DFT results

- Te-I: PBE+D3(BJ) (remark: doubtful) shear modulus (Hill average) 25.82 GPa, Young's modulus (Hill average) 63.53 GPa, elastic constant C11 60.16 GPa, elastic constant C12 13.10 GPa, elastic constant C13 35.23 GPa, elastic constant C33 89.75 GPa; vs measured: shear modulus 16 GPa (trigonal), Young's modulus 41.4 GPa, C11 32.57 GPa (single crystal), C12 9 GPa (single crystal, 293 K, ultrasonic), C13 24.9 GPa (trigonal, single crystal, constant electric field), C33 71.7 GPa (trigonal, single crystal, 298 K)